Computed values

Co₂Pt₅Ni₅ (space group C2/m, no. 12)
functional: r²SCAN+rVV10
net moment: 0.84 μB/atom

Eu₂AgAuAs₂ (space group P6̄m2, no. 187), +2% [11̄00] uniaxial strain
functional: DFT (PBEsol)
net moment: 2.33 μB/atom

LaCr₄Se₈ (space group R3̄m, no. 166), magnetic ordering: ferromagnetic
functional: LAK
net moment: 0.85 μB/atom

MnFe3PtPd (space group Pmm2)
functional: TM
remark: doubtful: the cells may be in different spin or electronic states, so their differences needn't come from the stated change
net moment: 2.04 μB/atom

LuMnRuGe₂ (space group I4̄m2, no. 119)
functional: DFT (PBEsol)
net moment: 0.54 μB/atom

RuCo3GeSi3 (space group R3), -1% biaxial strain in the (0001) plane
functional: DFT-LDA
net moment: 0.08 μB/atom

FeTi2Si2 (space group P4/mbm), +1.5% biaxial strain in the (100) plane
functional: BEEF-vdW
net moment: 0.17 μB/atom

RbMnSb (space group P4/nmm, no. 129)
functional: rev-vdW-DF2+SOC
net moment: 0.00 μB/atom

CsCl-type PuSb
functional: TM
net moment: 2.85 μB/atom
lab value: PuSb (Fm-3m): saturation moment per atom = 0.34 μB (single crystal, 5 K, SQUID magnetization)

VZn₅Ag₂ (space group I4/mmm, no. 139)
functional: DFT (PBEsol)
net moment: 0.08 μB/atom

Sr₂NiO₃I (space group P4/nmm, no. 129)
functional: DFT (PBEsol)
net moment: 0.13 μB/atom

Ag2Sb2MnSe6 (space group C2/m)
functional: vdW-DF2
net moment: 0.34 μB/atom

Co₂InAg₃Cu₄ (space group Amm2, no. 38)
functional: DFT (PBEsol)
net moment: 0.30 μB/atom

Cs₂LiCrBr₆ (space group P3̄m1, no. 164), UUD spin structure
functional: MS-PBEl
net moment: 0.10 μB/atom

Ba3Fe2GeO9 (space group P-3m1)
functional: HSE06 hybrid DFT
net moment: 0.53 μB/atom

Fe₈Sn (space group I4/mmm, no. 139)
functional: GAM
net moment: 2.34 μB/atom